{"formula": "orthorhombic GeS2", "sg": "Fdd2", "xc": "vdW-DF3-opt2", "V/N [Å3/atom]": 25, "experiment": "volume 24.82 Å³/atom (diffraction)"}
{"formula": "beta-CoAl", "xc": "AM05", "V/N [Å3/atom]": 11}
{"formula": "RbY(TeO3)2", "sg": "Pnma", "xc": "PBE", "V/N [Å3/atom]": 20, "experiment": "volume 17.90 Å³/atom (298 K, diffraction)"}
{"formula": "CaWO4", "sg": "I41/a", "xc": "SCAN", "V/N [Å3/atom]": 13, "experiment": "volume 13.04 Å³/atom (298 K, diffraction)"}
{"formula": "CuP2", "sg": "P21/c", "xc": "BEEF-vdW", "V/N [Å3/atom]": 17, "experiment": "volume 16.14 Å³/atom (diffraction)"}
{"formula": "B2 ZrRu", "sg": "Pm-3m", "xc": "LAK", "V/N [Å3/atom]": 18, "experiment": "volume 17.21 Å³/atom (diffraction)"}
{"formula": "GdRh2Si2", "sg": "I4/mmm", "xc": "r2SCAN0", "V/N [Å3/atom]": 16}
{"formula": "pyrite-type MnS2", "xc": "rev-vdW-DF2", "V/N [Å3/atom]": 14, "experiment": "volume 18.76 Å³/atom (diffraction)"}
{"formula": "Dy4GaSbS9", "sg": "Aea2", "xc": "PBEsol", "V/N [Å3/atom]": 21, "experiment": "volume 21.73 Å³/atom (293 K, diffraction)"}
{"formula": "KBH4", "sg": "P42/nmc", "xc": "revPBE", "V/N [Å3/atom]": 14, "experiment": "volume 12.01 Å³/atom (diffraction)"}
{"formula": "wurtzite GaN", "sg": "P63mc", "xc": "PBEsol", "V/N [Å3/atom]": 11, "experiment": "volume 11.52 Å³/atom (diffraction)"}
{"formula": "HgCl2", "sg": "Pnma", "xc": "rev-vdW-DF2", "V/N [Å3/atom]": 27, "experiment": "volume 27.37 Å³/atom (diffraction)"}
{"formula": "B11 TiAg", "xc": "HSE06+D3", "V/N [Å3/atom]": 16, "experiment": "TiAg (P4/mmm): volume 17.17 Å³/atom (diffraction)"}
{"formula": "Ba4B11O20F", "sg": "Cmc21", "xc": "HSE06+D3", "V/N [Å3/atom]": 12, "experiment": "volume 12.04 Å³/atom (296 K, diffraction)"}
{"formula": "CaMg2", "sg": "P63/mmc", "xc": "vdW-DF3-opt2", "V/N [Å3/atom]": 28, "experiment": "volume 28.62 Å³/atom (diffraction)"}
{"formula": "willemite (Zn2SiO4)", "xc": "PBE", "V/N [Å3/atom]": 13, "experiment": "volume 12.52 Å³/atom (diffraction)"}
{"formula": "Sm2O3", "sg": "C2/m", "xc": "HSE06", "V/N [Å3/atom]": 15, "experiment": "volume 14.97 Å³/atom (diffraction)"}
{"formula": "Cs2ZnGe3Se8", "sg": "P212121", "xc": "optB88-vdW", "V/N [Å3/atom]": 31, "experiment": "volume 30.14 Å³/atom (293 K, diffraction)"}
{"formula": "h-TbInO3", "xc": "r2SCAN+D3", "V/N [Å3/atom]": 14, "experiment": "volume 14.14 Å³/atom (273 K, diffraction)"}
{"formula": "α-ThC2", "sg": "C2/c", "xc": "RPBE", "V/N [Å3/atom]": 16, "experiment": "volume 14.69 Å³/atom (diffraction)"}
{"formula": "AuBe5-type ZrNi5", "sg": "F-43m", "xc": "r2SCANh", "V/N [Å3/atom]": 12}
{"formula": "β-CdTeO3", "xc": "PBEsol", "V/N [Å3/atom]": 15, "experiment": "volume 14.95 Å³/atom (293 K, diffraction)"}
{"formula": "Li2WO4", "sg": "R-3", "xc": "r2SCAN", "V/N [Å3/atom]": 14, "experiment": "volume 13.61 Å³/atom (diffraction)"}
{"formula": "La4FeSb2S10", "sg": "Pbcm", "xc": "r2SCAN+rVV10", "V/N [Å3/atom]": 22, "experiment": "volume 22.43 Å³/atom (293 K, diffraction)"}
{"formula": "cubic TiBr4", "xc": "r2SCAN", "V/N [Å3/atom]": 38, "experiment": "volume 35.67 Å³/atom (diffraction)"}
{"formula": "A15 Nb3Al", "sg": "Pm-3n", "xc": "PBEsol", "V/N [Å3/atom]": 17}
{"formula": "B33 ZrPt", "xc": "HSEsol", "V/N [Å3/atom]": 19, "experiment": "ZrPt (Pm-3m): volume 18.13 Å³/atom (diffraction)"}
{"formula": "corundum-type V2O3", "sg": "R-3c", "xc": "vdW-DF3-opt2", "V/N [Å3/atom]": 10, "experiment": "volume 9.91 Å³/atom (diffraction)"}
{"formula": "Ni3B", "sg": "Pnma", "xc": "HSE06+D3", "V/N [Å3/atom]": 9, "experiment": "volume 9.48 Å³/atom (293 K, diffraction)"}
{"formula": "MoSi2-type OsAl2", "xc": "r2SCAN-L", "V/N [Å3/atom]": 14}
{"formula": "AuSe", "sg": "C2/m", "xc": "PET-MAD (a learned potential that was trained on r2SCAN), at its own relaxed structure and not DFT's", "V/N [Å3/atom]": 24, "experiment": "volume 23.02 Å³/atom (diffraction)"}
{"formula": "RbBa2P5O15", "sg": "Pc", "xc": "revTPSS", "V/N [Å3/atom]": 16, "experiment": "volume 14.94 Å³/atom (173 K, diffraction)"}